TiNiSi4 (R-3m), Ge substituting for Si (7-fold site), 1 in 16 by PBEsol -> lattice constant a 3.650 Å, lattice constant c 22.70 Å, mean distance from the doped site to its 7 nearest neighbours 2.518 Å, change in volume per atom 0.626 %
Ge3O8Si (C2) by PBE -> lattice constant a 7.205 Å, lattice constant b 7.196 Å, lattice constant c 7.203 Å, density 3.326 g/cm³, mean distance to the nearest neighbour 1.709 Å, β of the conventional cell 90.10 °
fcc Sc by LDA -> density of states within about 0.4 eV of the Fermi level 1.678 states/eV per atom, shear modulus (Hill average) 27.76 GPa, Young's modulus (Hill average) 71.98 GPa, elastic constant C11 79.90 GPa, elastic constant C12 48.52 GPa, elastic constant C44 40.66 GPa [expt.: Sc (P63/mmc): shear modulus 29.4 GPa (298 K), Young's modulus 75.2 GPa (298 K)]
Al3As3N8 (Pm), neutral As interstitial, 28-atom cell by PBE -> largest shift of a host atom 1.361 Å
(100) Ni4VZr surface (C2/m), film 3.9 angstroms in thickness by PBEsol -> work function 4.94 eV
GeSb2Te4 (R3m), two-dimensional crystal, 1-layer slab by rev-vdW-DF2 (remark: doubtful) -> ionization potential 5.35 eV
Na3O4Sb (P2/c), N_O (5-fold site), 12.5% N doping by LAK -> net spin moment of the cell 1 μB, largest spin moment on one atom 0.611 μB
(11-20) AgBiS2 surface (R-3m), film 6.0 angstroms in thickness by PBEsol -> surface energy 0.66 J/m2
Mn3Sn (P6_3/mmc) by PBE -> lattice constant a 5.445 Å, lattice constant c 4.318 Å, density 8.495 g/cm³, mean distance to the nearest neighbour 2.536 Å, shortest distance between two atoms 2.472 Å [expt.: a = 5.67, c = 4.53 Å (diffraction)]
Ga6S3Se2Te, two-dimensional crystal by GLLB-SC -> calculated band gap 2.95 eV
orthorhombic Sr2Si (Pnma), (010) surface, 5.2 Å film by PBE+D3(BJ) (remark: doubtful) -> calculated band gap 0.37 eV
zinc-blende GaAs (F-43m), (110) surface, 8.1 Å film by HSE06@PBE -> calculated smallest direct gap 1.701 eV [expt.: bulk GaAs (zincblende, F-43m): band gap 1.43 eV]
zinc-blende InSb (F-43m), (110) surface, 9.2 Å film by MS2 -> electron affinity 3.86 eV [expt.: electron affinity 4.59 eV (single crystal, (110) face, photoelectric threshold minus gap)]
Fe2P (P-62m) by revPBE -> calculated band gap 0.00 eV [expt.: band gap 0 eV (metallic, no gap)]
(100) ClCsO3 surface (Pmn2_1), film 9.8 angstroms in thickness by PW91 -> electron affinity 0.76 eV
Ge3Sn (R3m) by SevenNet-0 (machine-learned potential) -> volume 26.9 Å³/atom